- tetragonal Sn2MnMgNi4 (P4/mmm, no. 123): r2SCAN (remark: doubtful: it includes the strain energy of another functional's geometry) energy of mixing from Ni2MnSn and Ni2MgSn in the Fm-3m structure 2.327 meV/atom
- (0 0 1) rock-salt SnSb surface, 12.2 Å thick film: SevenNet-l3i5 (machine-learned potential) surface energy 0.16 J/m²
- Bi2Pd (I4/mmm), neutral Bi vacancy, under -1.2% of biaxial strain in the (001) plane, 27-atom cell, Bi-rich: SevenNet-0 (machine-learned potential) (remark: doubtful: it includes the strain energy of another functional's geometry) defect formation energy -0.18 eV
- hexagonal Pd4GeSi (P-6, no. 174), point defect Ga_Ge (site 3 of 3), sublattice concentration 1/6: PBE lattice constant a 6.653 Å, lattice constant c 7.003 Å, mean distance from the doped site to its 9 nearest neighbours 2.627 Å, change in volume per atom 0.049 %
- orthorhombic Pd5PtSi3 (Amm2, no. 38): PBE elastic Debye temperature 311.9 K
- α-TiO (C2/m): PBEsol volume 10.4 Å³ per atom [observed: volume = 10.80 Å³/atom (diffraction)]
- beta-Si3N4 (P6_3/m, no. 176), point defect C_N (site 1 of 2), sublattice concentration 1/24: LDA net spin moment of the cell 1 μB, largest spin moment on one atom 0.340 μB
- triclinic SnZr2HfO8 (P-1, no. 2): PBE mean electron mass 0.53 electron masses